First-principles data

With GGA-PBEsol, we obtain for HfTiB4 (P6/mmm) (+2.4% strain applied along the [0001] axis) a D(E) averaged from about 0.2 eV below to about 0.2 eV above EF of 0.118 states/eV per atom, a ΔE vs. the undeformed cell of 6.623 meV atom⁻¹ and an axial stress under uniaxial loading (tensile positive) of 9.800 GPa. Calculations on Hf2CB (R-3m) (using the Hf2CN cell parameters) with r²SCAN yield a D(E) averaged from about 0.2 eV below to about 0.2 eV above EF of 0.356 states/eV per atom and a mean carrier speed at the Fermi energy of 6.685 10⁵ m/s. Calculations on NiRu (P4/mmm) with GGA-PBE yield a D(E) averaged from about 0.2 eV below to about 0.2 eV above EF of 1.267 states/eV per atom and a mean carrier speed at the Fermi energy of 4.037 10⁵ m/s. With GGA-PBEsol, we obtain for L10 NiFe (+0.8% strain applied along the [001] axis) a D(E) averaged from about 0.2 eV below to about 0.2 eV above EF of 0.639 states/eV per atom, a mean carrier speed at the Fermi energy of 4.565 10⁵ m/s, a spin polarisation in the vicinity of the Fermi level of -30.62 %, a highest spin moment of any atom of 2.530 μB, a ΔE vs. the undeformed cell of 0.477 meV atom⁻¹ and an axial stress under uniaxial loading (tensile positive) of 1.783 GPa. Experiment gives unstrained Fe0.5Ni0.5 (alloy, Fm-3m) an ordered moment of 2.54 μB (single crystal, for Fe, 300 K, disordered, neutron scattering). Calculations on PbBe2Ge2 (P4/nmm) with r2SCAN+SOC (remark: doubtful: the k-mesh, or the interpolation on it, may be too coarse) yield a D(E) averaged from about 0.2 eV below to about 0.2 eV above EF of 0.203 states/eV per atom. Calculations on Ti2HfCN2 (I4/mmm) with SCAN yield a D(E) averaged from about 0.2 eV below to about 0.2 eV above EF of 0.355 states/eV per atom. Calculations on Ir2Cu (I4/mmm) with GGA-PBEsol yield a D(E) averaged from about 0.2 eV below to about 0.2 eV above EF of 1.007 states/eV per atom and a mean carrier speed at the Fermi energy of 3.593 10⁵ m/s. Calculations on Hf3NbN2 (Amm2) with GGA-PBE yield a D(E) averaged from about 0.2 eV below to about 0.2 eV above EF of 0.377 states/eV per atom. With GGA-PBE, we obtain for Sc4Te3 (R-3m) a D(E) averaged from about 0.2 eV below to about 0.2 eV above EF of 0.797 states/eV per atom. Calculations on Zn4Bi2S (P4/mmm) with GGA-PBEsol yield a D(E) averaged from about 0.2 eV below to about 0.2 eV above EF of 0.397 states/eV per atom. Calculations on TiTaSiGe (Cm) with revPBE yield a D(E) averaged from about 0.2 eV below to about 0.2 eV above EF of 0.497 states/eV per atom and a mean carrier speed at the Fermi energy of 4.399 10⁵ m/s. With LDA, we obtain for NbMoSe4 (P-6m2) (ε_biax = -2.4% in the (0001) plane) a D(E) averaged from about 0.2 eV below to about 0.2 eV above EF of 0.499 states/eV per atom. With TPSS, we obtain for HfSi4C3Ge2 (I-4m2) (-2% uniaxial strain along [001]) a D(E) averaged from about 0.2 eV below to about 0.2 eV above EF of 0.278 states/eV per atom. With GGA-PBE, we obtain for B2 TiRu (Pm-3m) (+1% strain applied along the [001] axis) a D(E) averaged from about 0.2 eV below to about 0.2 eV above EF of 0.274 states/eV per atom, a mean carrier speed at the Fermi energy of 6.285 10⁵ m/s, a ΔE vs. the undeformed cell of 1.284 meV atom⁻¹ and an axial stress under uniaxial loading (tensile positive) of 3.281 GPa. With GGA-PBEsol, we obtain for LaVO3 (Imma) (using the YVO3 cell parameters) a D(E) averaged from about 0.2 eV below to about 0.2 eV above EF of 0.563 states/eV per atom, a spin polarisation in the vicinity of the Fermi level of 62.98 % and a highest spin moment of any atom of 1.463 μB. In the lab, unstrained LaVO3 (phase not stated) shows an ordered moment of 1.3 μB (for V, C-type antiferromagnetic phase, approximate). Calculations on FeAl (Pm-3m) (-1% biaxial strain in the (001) plane) with GGA-PBE yield a D(E) averaged from about 0.2 eV below to about 0.2 eV above EF of 1.106 states/eV per atom, a mean carrier speed at the Fermi energy of 3.044 10⁵ m/s, a spin polarisation in the vicinity of the Fermi level of -77.02 %, a highest spin moment of any atom of 0.741 μB, a ΔE vs. the undeformed cell of 1.833 meV atom⁻¹ and an average in-plane normal stress (+ tensile, − compressive) of -2.391 GPa. Experimentally, unstrained FeAl (Pm-3m) has an ordered moment of 0 μB (for Fe).